Computed values

Q: What does r²SCAN give for Na2LiAg3C6 [R32] (+0.75% uniaxial strain along [11-20])?
A: The length of lattice vector a is 7.172 Å, the c lattice constant is 15.87 Å, the theoretical density is 3.141 g/cm^3, the mean distance to the closest neighbouring atom is 1.749 Å, the shortest center-to-vertex distance in the Na coordination polyhedron is 2.577 Å and the first-shell Na bond distance (max.) is 2.590 Å.

Task: estimate the r²SCAN result for ScIr2RhB2 [Cmmm].
Answer: length of lattice vector a 5.412 Å, lattice constant b 9.296 Å, c lattice constant 3.043 Å, theoretical density 12.02 g/cm^3 and mean distance to the closest neighbouring atom 2.318 Å

Q: What does r²SCAN give for TiAu5 [Cmmm]?
A: The length of lattice vector a is 4.217 Å, the lattice constant b is 12.41 Å, the c lattice constant is 3.970 Å, the theoretical density is 16.51 g/cm^3, the mean distance to the closest neighbouring atom is 2.826 Å and the shortest center-to-vertex distance in the Ti coordination polyhedron is 2.821 Å.

Task: estimate the r²SCAN result for CuGa5O8 [F-43m].
Answer: length of lattice vector a 8.328 Å, theoretical density 6.211 g/cm^3, mean distance to the closest neighbouring atom 1.943 Å and Ga–neighbour distance averaged over the 4 closest atoms 1.963 Å

Task: estimate the r²SCAN result for MoPt [Pmma] (-1.6% (010) biaxial strain).
Answer: length of lattice vector a 4.404 Å, lattice constant b 2.759 Å, c lattice constant 4.875 Å, theoretical density 16.31 g/cm^3, mean distance to the closest neighbouring atom 2.721 Å and shortest center-to-vertex distance in the Pt coordination polyhedron 2.726 Å
Measurements on MoPt (Pmma) find a = 4.475, b = 2.729, c = 4.914 Å (on the paper's own axes). Measurements on unstrained MoPt (phase not stated) find a density of 15.7 g/cm³ (approximate).

Q: What does r²SCAN give for Sc3GaO [Pm-3m]?
A: The length of lattice vector a is 4.337 Å, the theoretical density is 4.492 g/cm^3 and the mean distance to the closest neighbouring atom is 2.348 Å.

Task: estimate the r²SCAN result for LaCuAuGe2 [I-4m2].
Answer: length of lattice vector a 4.317 Å, c lattice constant 10.48 Å, theoretical density 9.260 g/cm^3 and mean distance to the closest neighbouring atom 2.681 Å

Q: What does r²SCAN give for ZrTe [P-6m2] (-0.75% uniaxial strain along [11-20])?
A: The length of lattice vector a is 3.804 Å, the c lattice constant is 3.877 Å, the theoretical density is 7.512 g/cm^3, the mean distance to the closest neighbouring atom is 2.924 Å, the shortest center-to-vertex distance in the Zr coordination polyhedron is 2.924 Å and the first-shell Zr bond distance (max.) is 2.929 Å.
In the lab, unstrained ZrTe (P-6m2) shows a = 3.76, c = 3.86 Å (powder).

Q: What does r²SCAN give for CaLa2Pt3 [P4/mmm]?
A: The length of lattice vector a is 3.606 Å, the c lattice constant is 10.78 Å, the theoretical density is 10.69 g/cm^3, the mean distance to the closest neighbouring atom is 3.097 Å and the Pt–neighbour distance averaged over the 8 closest atoms is 3.120 Å.

Task: estimate the r²SCAN result for MnRhPtAl [F-43m].
Answer: length of lattice vector a 6.084 Å, theoretical density 11.20 g/cm^3 and mean distance to the closest neighbouring atom 2.635 Å

Task: estimate the r²SCAN result for BaNi2P4 [Immm].
Answer: length of lattice vector a 5.805 Å, lattice constant b 6.389 Å, c lattice constant 6.624 Å, theoretical density 5.119 g/cm^3 and mean distance to the closest neighbouring atom 2.359 Å
Measurements on BaNi2P4 (Immm) find a = 6.62, b = 6.47, c = 5.785 Å (quoted from the structure determination of Keimes et al., on the paper's own axes).

Q: What does r²SCAN give for Mg2Cd4TeSSe4 [C2/m] (-0.75% (001) biaxial strain)?
A: The length of lattice vector a is 6.890 Å, the lattice constant b is 11.93 Å, the c lattice constant is 6.948 Å, the theoretical density is 5.997 g/cm^3, the mean distance to the closest neighbouring atom is 2.742 Å and the shortest center-to-vertex distance in the Se coordination polyhedron is 2.738 Å.